MnSiO$_{3}$ [Cc] by r2SCAN meta-GGA → volume per atom 13.9 Å³ per atom [expt.: MnSiO3 (P-1): volume = 11.60 Å³/atom (diffraction)]
MoCl4 [P-31m] by r2SCAN+U+rVV10 → heat of formation -1.06 eV per atom [expt.: MoCl4 (phase not stated): formation enthalpy = -114.8 kcal/mol, or -0.9956 eV/atom (298 K)]
MgAu2O6 [P-31m] by r2SCAN+rVV10 → calculated density 7.96 g/cc, E$_{compound}$ − E$_{competing}$ phases 239 meV atom⁻¹, cohesive energy E$_{c}$ 3.51 eV per atom
BeCoTe$_{2}$O$_{6}$ [P2$_{1}$] by r2SCAN+U → heat of formation -1.52 eV per atom
Mn$_{2}$GaO$_{4}$ [Cm] by r2SCAN meta-GGA → volume per atom 10.9 Å³ per atom
CdFeF$_{4}$ [I4$_{1}$] by r2SCAN+U → volume per atom 12.5 Å³ per atom
CsMnP [P4/nmm] by DFT (PBE) → calculated density 3.55 g/cc, E$_{compound}$ − E$_{competing}$ phases -20 meV atom⁻¹, cohesive energy E$_{c}$ 3.13 eV per atom, Fermi-level density of states 0.58 per eV per atom
TlReO$_{4}$ [I4$_{1}$/a] by r2SCAN meta-GGA → calculated density 6.89 g/cc, cohesive energy E$_{c}$ 5.16 eV per atom [expt.: TlReO4 (phase not stated): density = 6.89 g/cm³]
C$_{3}$O$_{3}$N$_{3}$Cl$_{3}$ [C2/c] by r2SCAN+D4 → calculated density 2.05 g/cc, E$_{compound}$ − E$_{competing}$ phases 307 meV atom⁻¹
Fe$_{3}$Ni [Pm$\bar{3}$m] by r2SCAN meta-GGA → volume per atom 11.6 Å³ per atom
CeBC$_{3}$ [Pbam] by DFT (PBE) → maximum local magnetic moment 0.49 Bohr magnetons, J$_{s}$ 0.13 T, abs(P(E$_{F}$)) 62 %, FM stabilisation energy against the most favourable competing order 3 meV per magnetic atom
NiRhF$_{6}$ [R$\bar{3}$] by r2SCAN+U → total magnetic moment per atom 0.38 μB/atom